## Ta$_2$O$_5$ [Cmmm, no. 65]
DFT-r2SCAN results
atomic volume: 13.8 Å³/atom
measured: Ta2O5 (Pmmm): volume = 12.73 Å³/atom (diffraction)